Computed values

r²SCAN+rVV10 predicts that rhombohedral SnF3 (R-3c) has a spin polarisation of the current, negative for the minority spin of 0.00 %, a root-mean-square Fermi velocity of 7.35 10⁵ m/s, a lowest plasma frequency of any direction of 3.51 eV, a resistivity times mean free path of 30.4 10⁻¹⁶ Ω m², a resistivity times mean free path, along the best axis of 30.0 10⁻¹⁶ Ω m² and a resistivity times mean free path, along the worst axis of 30.6 10⁻¹⁶ Ω m².
HSE06 gives tetragonal RbSnGeSbTe (P4_2) a net moment of 0.00 μB/atom.
PBEsol gives cubic MgCuGe (F-43m) a bulk modulus of 81 GPa.
r²SCAN+U gives orthorhombic SrMn2O3 (Cmc2_1) a shear modulus of 21 GPa and a Young's modulus of 58 GPa.
Boltzmann equation in the hybrid HSE06 predicts that monoclinic Al2SiO5 (C2/c) (temperature: 300) has a mean lattice thermal conductivity at 300 K by the Boltzmann equation in HSE06 of 42.32 W/(m K), a lattice thermal conductivity in HSE06 at 300 K in the worst direction of 33.3 W/(m K), a ratio of the best direction's lattice thermal conductivity to the worst's at 300 K by the Boltzmann equation in HSE06 of 1.62, a mean width of the phonons, as a share of their frequency, at 300 K by the Boltzmann equation in HSE06 of 0.64 % and a share of the lattice thermal conductivity that is tunnelling between modes at 300 K by the Boltzmann equation in HSE06 of 1.46 %. In the lab, Al2SiO5 (sillimanite, Pnma) shows a thermal conductivity of 9.1 W/(m K) (293 K).
r2SCAN gives monoclinic OsPtP4 (P2_1/c) a shear modulus of 111 GPa and a Young's modulus of 278 GPa.
r2SCAN gives monoclinic KNaAu2O4 (C2/m) an energy of formation of -0.89 eV/atom.
r2SCAN predicts that hexagonal BN (P-6m2) has a volume of 9.3 Å³/atom. As measured, BN (F-43m) has a volume of 5.91 Å³/atom (diffraction).
r2SCAN predicts that a (211)-oriented tetragonal ZnGa2SnAs4 surface (I-42m) has a surface energy of 0.76 J/m2.
r2SCAN predicts that HgZnTe2 (I-42d) has a volume of 31.7 Å³/atom.
the Bethe-Salpeter equation (on r²SCAN's bands) gives orthorhombic NaCdPO4 (Pnma) (gap: G0W0) a binding energy of the lowest singlet exciton by the Bethe-Salpeter equation of 0.723 eV, a separation of the lowest singlet from the first that isn't dark of 503 meV and a height of the lowest singlet exciton above the lowest triplet of 91.6 meV.
r2SCAN gives tetragonal Sr2Nd4Y2Bi4O6Te (I4/mmm) a least plasma energy over polarisations of 0.01 eV, a ratio of the second-greatest to the greatest of the three principal plasma energies of 1, a share of sunlight that a flat surface absorbs of 51 %, a transmittance of daylight through a film 10 nm thick of 89 %, a plasmonic quality −ε1/ε2 at 633 nm of 0.00 and a reflectance at 633 nm of 46 %.